| formula | symmetry | case | theory | remark | result | experiment |
|---|---|---|---|---|---|---|
| In6GaP7 | R3 | - | SevenNet-l3i5+D3(BJ) (machine-learned potential) | - | elastic constant C44 32.41 GPa; Poisson's ratio (Hill average) 0.262; Vickers hardness (empirical estimate) 5.312 GPa; longitudinal speed of sound in a polycrystal 4.825 km/s; transverse speed of sound in a polycrystal 2.742 km/s; elastic Debye temperature 311.5 K | - |
| Fe6IrSi | R-3m | - | PET-OMat-S (machine-learned potential) | - | elastic constant C44 61.79 GPa; Poisson's ratio (Hill average) 0.293; longitudinal speed of sound in a polycrystal 5.099 km/s; transverse speed of sound in a polycrystal 2.761 km/s; elastic Debye temperature 402.3 K | - |
| Ta4SnC2Te | P-6m2 | - | PET-MAD-S 1.6 (machine-learned potential) | - | elastic constant C44 84.14 GPa; Poisson's ratio (Hill average) 0.295; longitudinal speed of sound in a polycrystal 4.580 km/s; transverse speed of sound in a polycrystal 2.470 km/s; elastic Debye temperature 325.8 K | - |
| RbGeBiI6 | P312 | - | PET-OMat-S+D3(BJ) (machine-learned potential) | - | elastic constant C44 4.65 GPa; Poisson's ratio (Hill average) 0.388; longitudinal speed of sound in a polycrystal 1.894 km/s; transverse speed of sound in a polycrystal 0.811 km/s; elastic Debye temperature 76.71 K | - |
| ZrZn2Sb | I-4m2 | - | PET-OMAD-S (machine-learned potential) | - | elastic constant C44 65.15 GPa; Poisson's ratio (Hill average) 0.252; longitudinal speed of sound in a polycrystal 4.732 km/s; transverse speed of sound in a polycrystal 2.723 km/s; elastic Debye temperature 342.4 K | - |
| SrPdSb3 | I4mm | - | PET-OMat-S (machine-learned potential) | - | elastic constant C44 11.43 GPa; Poisson's ratio (Hill average) 0.394; longitudinal speed of sound in a polycrystal 3.379 km/s; transverse speed of sound in a polycrystal 1.413 km/s; elastic Debye temperature 157.1 K | - |
| AgCu3Zn4 | P4/mmm | - | PET-OMat-S (machine-learned potential) | - | elastic constant C44 66.19 GPa; Poisson's ratio (Hill average) 0.380; longitudinal speed of sound in a polycrystal 4.086 km/s; transverse speed of sound in a polycrystal 1.801 km/s; elastic Debye temperature 252.4 K | - |
| ordered Cd0.6Mg0.4S0.6Te0.4 | I-4m2 | - | PET-OMAD-S (machine-learned potential) | - | elastic constant C44 18.74 GPa; Poisson's ratio (Hill average) 0.357; longitudinal speed of sound in a polycrystal 3.945 km/s; transverse speed of sound in a polycrystal 1.859 km/s; elastic Debye temperature 206.2 K | - |
| Mn2Fe3Rh2Ni3 | P4/mmm | - | PET-OMat-S (machine-learned potential) | - | elastic constant C44 127.1 GPa; Poisson's ratio (Hill average) 0.153; longitudinal speed of sound in a polycrystal 4.814 km/s; transverse speed of sound in a polycrystal 3.081 km/s; elastic Debye temperature 440.7 K | - |
| Ti7Mo | P4/mmm | - | PET-OMAD-S (machine-learned potential) | - | elastic constant C44 11.93 GPa; Poisson's ratio (Hill average) 0.469; longitudinal speed of sound in a polycrystal 4.587 km/s; transverse speed of sound in a polycrystal 1.103 km/s; elastic Debye temperature 148.2 K | - |
| MnRh5Ni2 | I4/mmm | - | PET-OMat-S (machine-learned potential) | - | elastic constant C44 146.5 GPa; Poisson's ratio (Hill average) 0.173; longitudinal speed of sound in a polycrystal 4.897 km/s; transverse speed of sound in a polycrystal 3.079 km/s; elastic Debye temperature 428.0 K | - |
| Zr5W2 | R-3m | - | PET-MAD-S 1.6 (machine-learned potential) | doubtful: the cells may differ in a second way, such as a distortion that only some of them made, so their differences needn't come from the stated change | elastic constant C44 8.56 GPa | - |
| CoPO | P2_13 | - | r2SCAN meta-GGA | - | elastic constant C44 89.11 GPa; Poisson's ratio (Hill average) 0.239; longitudinal speed of sound in a polycrystal 7.747 km/s; transverse speed of sound in a polycrystal 4.539 km/s; elastic Debye temperature 685.1 K | - |
| TaFe4Hg | F-43m | with the lattice vectors of TaFe4Zn | DFT (PBEsol) | - | elastic constant C44 133.3 GPa; largest spin moment on one atom 1.577 μB; Poisson's ratio (Hill average) 0.311; longitudinal speed of sound in a polycrystal 5.718 km/s; transverse speed of sound in a polycrystal 2.995 km/s; elastic Debye temperature 434.6 K | - |
| Sc5RhNi4 | P4/mmm | - | SevenNet-l3i5 (machine-learned potential) | - | elastic constant C44 30.35 GPa; Poisson's ratio (Hill average) 0.368; longitudinal speed of sound in a polycrystal 5.206 km/s; transverse speed of sound in a polycrystal 2.379 km/s; elastic Debye temperature 316.3 K | - |
| Ca2MgAuN | P4/mmm | - | SevenNet-l3i5 (machine-learned potential) | - | elastic constant C44 33.75 GPa; Poisson's ratio (Hill average) 0.272; longitudinal speed of sound in a polycrystal 4.437 km/s; transverse speed of sound in a polycrystal 2.482 km/s; elastic Debye temperature 302.0 K | - |
| TaPdCuIn | F-43m | - | r2SCAN meta-GGA | - | elastic constant C44 85.75 GPa; Poisson's ratio (Hill average) 0.396 | - |
| PtAu15 | P-6m2 | - | EAM (force field) | - | elastic constant C44 21.62 GPa; Poisson's ratio (Hill average) 0.418; longitudinal speed of sound in a polycrystal 3.248 km/s; transverse speed of sound in a polycrystal 1.217 km/s; elastic Debye temperature 160.2 K | - |
| CeAsSb | P4/nmm | - | HSE06 hybrid DFT | - | elastic constant C44 37.13 GPa; Poisson's ratio (Hill average) 0.259; longitudinal speed of sound in a polycrystal 4.429 km/s; transverse speed of sound in a polycrystal 2.525 km/s; elastic Debye temperature 287.0 K | - |
| Hg2Be4Se3Te3 | P3m1 | - | SG4 | - | elastic constant C44 22.69 GPa; Poisson's ratio (Hill average) 0.307; longitudinal speed of sound in a polycrystal 3.784 km/s; transverse speed of sound in a polycrystal 1.998 km/s; elastic Debye temperature 233.8 K | - |
| Hf4AuCdC2 | P-6m2 | - | MACE-MPA-0 (machine-learned potential) | - | elastic constant C44 51.00 GPa; Poisson's ratio (Hill average) 0.286; longitudinal speed of sound in a polycrystal 3.981 km/s; transverse speed of sound in a polycrystal 2.178 km/s; elastic Debye temperature 280.8 K | - |
| Cu5Pt3 | P4/mmm | - | SevenNet-l3i5 (machine-learned potential) | - | elastic constant C44 86.42 GPa; Poisson's ratio (Hill average) 0.350; longitudinal speed of sound in a polycrystal 4.217 km/s; transverse speed of sound in a polycrystal 2.023 km/s; elastic Debye temperature 284.9 K | - |
| SrCu2GeSe4 | I-42m | - | DFT (PBEsol) | - | elastic constant C44 12.53 GPa; Poisson's ratio (Hill average) 0.374; longitudinal speed of sound in a polycrystal 3.493 km/s; transverse speed of sound in a polycrystal 1.567 km/s; elastic Debye temperature 185.3 K | SrCu2GeSe4 (Ama2): Debye temperature 240 K (polycrystal, calorimetric, Cp/T against T^2) |
| Ta3As4 | I4/mmm | - | MACE-MPA-0 (machine-learned potential) | - | elastic constant C44 100.1 GPa; Poisson's ratio (Hill average) 0.237; longitudinal speed of sound in a polycrystal 5.071 km/s; transverse speed of sound in a polycrystal 2.977 km/s; elastic Debye temperature 381.9 K | - |
| ordered HgS0.25Se0.75 | P3m1 | with the lattice vectors of Cd4SSe3 | DFT (PBEsol) | - | elastic constant C44 10.69 GPa; Poisson's ratio (Hill average) 0.402; longitudinal speed of sound in a polycrystal 3.086 km/s; transverse speed of sound in a polycrystal 1.248 km/s; elastic Debye temperature 139.6 K | - |
| In2Al6N5As3 | P3m1 | - | PET-OMAD-S (machine-learned potential) | - | elastic constant C44 0.71 GPa; Poisson's ratio (Hill average) 0.436 | - |
| AlSi4Mo5 | P4/mmm | - | PET-OMAD-S (machine-learned potential) | - | elastic constant C44 74.03 GPa; Poisson's ratio (Hill average) 0.435 | - |
| PbBi2HfO6 | R3 | - | DFT (PBEsol) | doubtful: the cell is unstable against strain in DFT | elastic constant C44 26.56 GPa; Poisson's ratio (Hill average) 0.414; longitudinal speed of sound in a polycrystal 3.365 km/s | - |
| WPt5 | P4/mmm | - | r2SCAN meta-GGA | - | elastic constant C44 79.22 GPa; Poisson's ratio (Hill average) 0.363; longitudinal speed of sound in a polycrystal 4.307 km/s; transverse speed of sound in a polycrystal 1.996 km/s; elastic Debye temperature 269.2 K | - |
| LaGaN2 | P3121 | - | MACE-MPA-0 (machine-learned potential) | - | elastic constant C44 47.58 GPa; Poisson's ratio (Hill average) 0.315; longitudinal speed of sound in a polycrystal 5.268 km/s; transverse speed of sound in a polycrystal 2.736 km/s; elastic Debye temperature 365.9 K | - |
| PtNiCu3Al5 | P4mm | - | MACE-MPA-0 (machine-learned potential) | - | elastic constant C44 77.46 GPa; Poisson's ratio (Hill average) 0.411; longitudinal speed of sound in a polycrystal 4.968 km/s; transverse speed of sound in a polycrystal 1.935 km/s; elastic Debye temperature 276.6 K | - |
| Mn2Co3Al | P-3m1 | - | MACE-MPA-0 (machine-learned potential) | - | elastic constant C44 89.77 GPa; Poisson's ratio (Hill average) 0.253; longitudinal speed of sound in a polycrystal 6.497 km/s; transverse speed of sound in a polycrystal 3.736 km/s; elastic Debye temperature 543.4 K | - |